At the PET-OMat-S (machine-learned potential) level, ordered LaSc0.5Al0.5N2 [R3m, #160] (remark: without LO-TO splitting) shows an ω_max(Γ) of 568 cm-1.
Measurements on unstrained CuGaSe2 (I-42d) find a highest zone-centre phonon of 257 cm⁻¹ (polarised infrared reflectivity). According to PBEsol+D3(BJ), chalcopyrite CuGaSe2 [I-42d] (+1% uniaxial strain along [001]) (remark: without LO-TO splitting) has an ω_max(Γ) of 257 cm-1.
At the GFN1-xTB (tight binding) level, ordered W0.5Mo0.5Se2 [P-6m2, #187] (+2% (0001) biaxial strain) (remark: doubtful: it relaxed to a cell whose proportions differ from the given one's by over 8%; without LO-TO splitting) shows an ω_max(Γ) of 296 cm-1.
According to PBE, Zn4InAlO7 [P63/mmc, #194] (remark: without LO-TO splitting) has an ω_max(Γ) of 698 cm-1.